First-principles data

| crystal | space group | system | theory | remark | result | observed |
|---|---|---|---|---|---|---|
| Ag3Cu3P2S8 | P1 | Cr_{Ag} | the study of a defect (r²SCAN, against HSE06's band edges) | - | defect formation energy at mid-gap under the most favorable growth conditions 1.78 eV | - |
| CaSn2P2 (calcium tin phosphide) | P63/mmc | - | G0W0 with spin-orbit coupling | - | calculated bandgap energy 1.01 eV | - |
| V-W-Mo compound V2WMo | F-43m | (221) surface plane | DFT (r2SCAN) | - | surface energy per unit area 3.25 J/m2 | - |
| Hf7MoO16 (hafnium molybdenum oxide) | P1 | - | DFT (r2SCAN) | - | mass per unit volume 10.04 g/cm^3; energy relative to the most stable decomposition products 51 meV per atom; atomisation energy per atom 7.52 eV/atom | - |
| T′-La2PdO4 | I4/mmm | species: H2O | DFT (r2SCAN) | - | negative of the reaction energy for H2O uptake 1.31 eV per molecule; first-step H2O uptake by mass 2.0 % | - |
| FeWN2 | P63/mmc | (10-13) surface | RPBE | - | hydrogen adsorption energy calculated with the RPBE functional -0.99 eV | - |
| La2NI2 | R-3m | (11-23) surface plane | r²SCAN+rVV10 | - | surface energy per unit area 0.24 J/m2 | - |
| Mn5Si3-type pentaniobium trisilicide | - | - | DFT (PBEsol) | - | ΔH_f -0.64 eV/atom | Nb5Si3 (I4/mcm): formation enthalpy -451.87 kJ/mol (298 K) |
| Cd2SiTe4 | I-4 | - | DFT (r2SCAN) | - | mass per unit volume 5.46 g/cm^3; energy relative to the most stable decomposition products 12 meV per atom; atomisation energy per atom 2.63 eV/atom | - |
| InGa2AlO6 (indium gallium aluminum oxide) | P21/m | - | DFT (r2SCAN) | without LO-TO splitting | maximum zone-center phonon frequency (no LO-TO splitting) 776 cm^-1 | - |
| W3I7 (tungsten iodide) | P21/c | (20-1) surface plane | DFT (r2SCAN) | - | surface energy per unit area 0.09 J/m2 | - |
| GaZr4Se8 | R-3m | - | r²SCAN+rVV10 | - | elastic shear modulus 28 GPa; E-modulus 63 GPa | - |
| Mn-Co-Pd compound MnCo7Pd24 | Pm-3m | (210) surface plane | DFT (r2SCAN) | - | surface energy per unit area 1.84 J/m2 | - |
| Sc5Sb3 (scandium antimonide) | Pnma | - | r²SCAN+rVV10 | - | elastic shear modulus 46 GPa; E-modulus 116 GPa | - |
| Mn-Rh-Al compound MnRhAl2 | I4/mmm | - | DFT (r2SCAN) | - | mass per unit volume 6.44 g/cm^3; energy relative to the most stable decomposition products 53 meV per atom; atomisation energy per atom 4.66 eV/atom; N(E_F) 0.38 per eV per atom | - |
| Hf7WO16 | P1 | (110) surface | DFT (r2SCAN) | may be polar | surface energy per unit area 1.53 J/m2 | - |
| Ca-Mg compound CaMg3 | Fm-3m | - | DFT (r2SCAN) | - | net spin moment 0.00 Bohr magnetons per atom | - |
| NaVTeO6 | P-31c | - | hybrid DFT (HSE06) | - | calculated lowest direct bandgap 3.13 eV | - |
| GeRu3O8 | Immm | - | DFT (r2SCAN) | - | maximum on-site magnetic moment 1.02 Bohr magnetons; magnetisation μ_0M 0.19 T; absolute spin polarisation at the Fermi level 57 % | - |
| ZrTi2Ge (zirconium titanium germanide) | P42/n | (120) surface plane | r²SCAN+rVV10 | - | surface energy per unit area 2.09 J/m2 | - |
| KNbB2O6 | Pmn21 | - | HSE06+D3 | - | calculated lowest direct bandgap 5.29 eV; calculated E_g^SOC 5.04 eV; mass per unit volume 3.15 g/cm^3; energy relative to the most stable decomposition products 29 meV per atom | - |
| InHf3N2 (indium hafnium nitride) | P63/mmc | - | DFT (LDA) | - | elastic shear modulus 116 GPa; E-modulus 292 GPa | - |
| Ba-Ga compound BaGa | R-3m | (0001) surface plane | DFT (r2SCAN) | - | work function 2.80 eV | - |
| hexagonal SrNiO3 | P63/mmc | (10-10) surface, no spin | r²SCAN+U | - | surface energy per unit area 0.73 J/m2 | - |
| Hf6CN | P-31c | - | DFT (r2SCAN) | - | ΔH_f -0.77 eV/atom | - |
| schreibersite (Fe2NiP) | - | - | DFT (r2SCAN) | - | volume per atom 11.1 A^3/atom | - |
| h-gallium(II) telluride | - | - | rev-vdW-DF2 | - | volume per atom 30.9 A^3/atom | GaTe (C2/m): volume 29.94 Å³/atom (diffraction) |
| Bi6Cr2O15 (bismuth chromium oxide) | Ccc2 | - | r²SCAN+rVV10 | - | net spin moment 0.00 Bohr magnetons per atom | - |
| Ta6O | C2/m | - | DFT (r2SCAN) | - | elastic shear modulus 85 GPa; E-modulus 227 GPa | - |
| alpha-manganese(IV) oxide | - | (110) surface plane | the study of adsorption in HSE06+D4 (starting from r²SCAN's structures) | - | OH adsorption energy (HSE06+D4) 1.69 eV | - |
| GeMoO4 | C2/m | (001) surface plane | DFT (r2SCAN) | - | work function 5.15 eV | - |
| Mo2Te3Se | P63/mmc | - | a fit to the RPA's screening (on r²SCAN's bands) | - | screening wavenumber 1.30 Å⁻¹ | - |